Crystal & Space group & Case & Theory & Remark & Result & measured \\
\hline
Mg2Pt3Pd8 intermetallic & P-1 & (010)-oriented surface, 5.9 Å film & rev-vdW-DF2 & doubtful: it includes the strain energy of another functional's geometry & γ_surf 1.9 J/m² & - \\
Ti7Sn4 intermetallic & R-3m & (10-11)-oriented surface, 4.8 Å film & r²SCAN & - & mean nearest-neighbour (NN) spacing 2.632 angstrom; slab thickness d between the centres of the outermost atoms 2.826 angstrom; minimum interatomic distance 2.322 angstrom & - \\
WP2 (tungsten phosphide) & C2/m & Y replacing W (Y_W), 1 in 12 & PBEsol & - & substitutional energy 0.4 eV & - \\
ordered GaTe0.375Se0.625 & - & As replacing Se (As_Se) (site 1 of 5) in a sheet, 10% As & PBEsol & - & net μ_spin per cell 1 μ_B; maximum local spin moment 0.189 μ_B & - \\
YNiGe3 (yttrium nickel germanide) & Cmmm & (100)-oriented surface, 8.1 Å film & HISS & - & theoretical Eg 0.0 eV & bulk YNiGe3 (Cmmm): band gap 0 eV (a metal, no gap) \\
Co2Ge3 (cobalt germanide) & C2/c & (010)-oriented surface, 9.9 Å film & BEEF-vdW & doubtful: it includes the strain energy of another functional's geometry & γ_surf 1.1 J/m² & - \\
Hf5PtZn4 intermetallic & P4/mmm & (101)-oriented surface, 12.9 Å film & r²SCAN & - & γ_surf 2.0 J/m² & - \\
YNiIn intermetallic & P31m & Hf replacing Y (Hf_Y), 1 in 9 & LDA & - & density of electronic states g(E) within roughly 0.4 eV on either side of the Fermi level 0.695 states/eV per atom & - \\
Cs2SnHg2Te4 & P-1 & neutral Hg vacancy, 36-atom cell, from the pure elements & r²SCAN & doubtful: it includes the strain energy of another functional's geometry & defect formation enthalpy ΔHf 0.4 eV & - \\
Pd3Ni7 intermetallic & C2/m & - & HSE03 & - & magnetization M 0.7 Bohr magnetons per atom & - \\
TeSe2 & C2/m & isolated sheet, 3 layers & r2SCAN+D3(BJ) & - & hole effective mass (harmonic mean over directions) 0.297 m0 & - \\
SrCaPt intermetallic & F-43m & neutral Sr antisite on the Ca site (Sr_Ca), 48-atom cell & r²SCAN & - & mean radial shift ⟨Δr⟩ of the defect's first neighbours (negative if inward) 0.059 angstrom; largest displacement of a host atom 0.059 angstrom & - \\
ordered In0.4Ga0.6As0.2Sb0.8 & Imm2 & (100)-oriented surface, 4.4 Å film & PBEsol & - & theoretical Eg 0.7 eV & - \\
Na2FeBr4 (sodium iron bromide) & Cmmm & Cl replacing Br (Cl_Br) (5-fold site), 25% Cl & HSE06 & doubtful: the run may have ended in a false, metastable or unconverged electronic or spin state & theoretical widest band gap in the vicinity of the Fermi level 3.283 eV; theoretical gap between the highest occupied and lowest unoccupied levels 3.283 eV & - \\
Ta2Ir2AlSb (tantalum iridium aluminum antimonide) & I-42d & - & LDA & doubtful & effective mass of electrons 0.26 m0 & - \\
Ta3W2Mo2 intermetallic & P-1 & (001)-oriented surface, 11.9 Å film & MACE-MPA-0 (machine-learned potential) & - & γ_surf 3.4 J/m² & - \\